DFT results

monoclinic dibismuth tetroxide (BiO2) (space group C2/c) by DD-RSH-CAM with spin-orbit coupling => computed smallest vertical gap relative to the band gap Eg, both from DD-RSH-CAM 0.02 eV
monoclinic I4 K1 Nb1 S1 (space group C2) by hybrid DFT (HSE06) => average volume per atom 41.2 Å3/atom
orthorhombic Hf2 Sc1 Sn1 (space group Cmcm) by DFT (r2SCAN) => current spin polarization (I_maj − I_min)/(I_maj + I_min) 0.00 %, smallest principal plasma frequency 2.83 eV, largest principal plasma frequency 2.97 eV, ρλ 21.0 10⁻¹⁶ Ω m², resistivity × electron MFP, best axis 19.3 10⁻¹⁶ Ω m², resistivity times electron mean free path along the axis where the product is largest 23.5 10⁻¹⁶ Ω m²
Y4Zr3O12 (space group P1) by DFT (r2SCAN) => Debye sound velocity 4.24 km/s, maximum sound velocity over all directions 7.55 km/s, speed of the slowest acoustic mode in its slowest direction 3.18 km/s, polycrystalline specific acoustic impedance ρv_L 39.3 MRayl, minimum lattice thermal conductivity at 300 K (Cahill model) 1.20 W/m-K
triclinic Ge1 Ni1 O2 (space group P1) by r²SCAN+U => thermal-conductivity-weighted median phonon mean free path Λ50 at 300 K (Boltzmann transport, r2SCAN with Hubbard U) 21.0 nm, four-phonon contribution to the total scattering rate of heat-carrying phonons at 300 K (BTE, r2SCAN+U) 25.1 %, fraction of bulk lattice thermal conductivity retained at a grain size of 50 nm (300 K, r2SCAN+U) 67.9 %
NaCaSiO3(OH) (space group P21) by r²SCANh, of the electrons alone, at long wavelengths => birefringence Δn 0.039, refraction index 1.602
β-gallium oxide hydroxide by hybrid DFT (HSE06) => computed lowest direct bandgap 5.16 eV, computed electronic band gap Eg with SOC included 5.15 eV [measured: GaO(OH) (α, Pnma): optical gap = 5.27 eV (direct allowed transition, sol-gel dip-coated film on quartz, UV-VIS absorption); GaO(OH) (α, orthorhombic, Pnma): optical gap = 5.27 eV (direct allowed, sol-gel film on quartz annealed at 300 C, UV-VIS absorption)]
B2 NiAl (space group Pm-3m) by DFT (PBEsol) => G 80 GPa, E-modulus 208 GPa [measured: shear modulus = 71.5 GPa (polycrystal, 295 K), Young's modulus = 193 GPa (polycrystal, 295 K)]
orthorhombic gadolinium orthoaluminate by DFT (r2SCAN) (remark: without scattering by spins) => a-axis lattice thermal conductivity at 300 K (r2SCAN, phonon BTE) 8.64 W/m-K, lattice thermal conductivity along the b axis at 300 K (BTE, r2SCAN) 9.99 W/m-K, c-axis κ_lat at 300 K from first-principles Boltzmann transport (r²SCAN) 11.08 W/m-K, isotopically pure average lattice thermal conductivity at 300 K (r2SCAN, BTE) 9.98 W/m-K, κL along the highest-κ direction at 300 K (r2SCAN, BTE) 11.08 W/m-K
(130) orthorhombic In2 Pd1 Sr1 surface (space group Cmcm) by r²SCAN+rVV10 => E_vac − EF 3.59 eV
trigonal Ag1 Te2 Tm1 (space group P3m1), temperature: 300 by DFT (r2SCAN) => κL along the highest-κ direction at 300 K (r2SCAN, BTE) 0.96 W/m-K, isotopically pure average lattice thermal conductivity at 300 K (r2SCAN, BTE) 0.85 W/m-K, proportion of heat-carrying phonon scattering due to four-phonon interactions in an r2SCAN BTE calculation at 300 K 26.9 %, mean free path above which phonons carry half of the heat at 300 K (Boltzmann transport, r²SCAN) 38.3 nm, a-axis lattice thermal conductivity at 300 K (r2SCAN, phonon BTE) 0.96 W/m-K, lattice thermal conductivity along the b axis at 300 K (BTE, r2SCAN) 0.96 W/m-K
cubic nickelous oxide (NiO) (space group Fm-3m), element: O by harmonic phonons (r²SCAN+U, with PBEsol+U's Born charges) => single-axis r.m.s. atomic displacement √⟨u²⟩ of O at T = 0 K (r2SCAN with Hubbard U) 0.0524 Å, single-axis r.m.s. atomic displacement √⟨u²⟩ of O at T = 298 K (r2SCAN with Hubbard U) 0.068 Å
ZnSnSbP (space group I212121), temperature: 300 by r²SCAN+rVV10 => c-axis κ_lat at 300 K from first-principles Boltzmann transport (r²SCAN) 10.86 W/m-K
orthorhombic Bi2 Sn1 Sr2 (space group Immm) by r²SCAN+rVV10, for the best-conducting or the mean polarisation (remark: above a zero of ε1 at 0.76 eV that is too damped to count) => energy of the first plasmon for the polarisation of highest conductivity or averaged over polarisations 10.97 eV
orthorhombic N1 Ti1 Zr1 (space group Pmmn) by DFT (r2SCAN) => absolute ratio of negative- to positive-Grüneisen mode contributions to thermal expansion at 300 K, calculated with r²SCAN 0.00 %, r2SCAN full-QHA average linear CTE at 300 K 6.6 ×10⁻⁶ K⁻¹
orthorhombic Ge1 Pd2 (space group Pnma) by DFT (r2SCAN) => magnetic moment per atom 0.00 Bohr magnetons per atom
gray As (space group R-3m) by rev-vdW-DF2 => density 5.60 g/cm3, decomposition energy ΔEd (compound minus competing phases) 0 meV/atom, total DOS at the Fermi energy 0.09 per eV per atom [measured: density = 5.7 g/cm³ (trigonal, native mineral)]
orthorhombic La1 O4 Sc2 (space group Cmcm) by anisotropic Eliashberg theory in r²SCAN => superconducting transition temperature from anisotropic Eliashberg theory in r2SCAN, including any correction for spin-orbit coupling 0.2 K
tetragonal Cd1 Li2 S4 Sn1 (space group I-42m) by hybrid DFT (HSE06) => computed band-gap energy 3.01 eV [measured: Cd1 Li2 S4 Sn1 (Pmn21): optical gap = 3.26 eV (diffuse-reflectance spectroscopy)]
Dy3Rh7Si4 (space group C2/m) by DFT (r2SCAN) (remark: 4f moments left out) => magnetic moment per atom 0.00 Bohr magnetons per atom
ScCrOTe2 (space group P-1) by hybrid DFT (HSE06) => computed band-gap energy 0.18 eV
delafossite copper(I) gallium oxide (space group R-3m) by r²SCANh => static dielectric constant κ 9.3
CuInAl4S8 (space group R3m) by DFT (r2SCAN) => computed lowest direct bandgap 1.34 eV
Ca7Ga3N2 (space group Cmmm) by DFT (r2SCAN) => G 35 GPa, E-modulus 86 GPa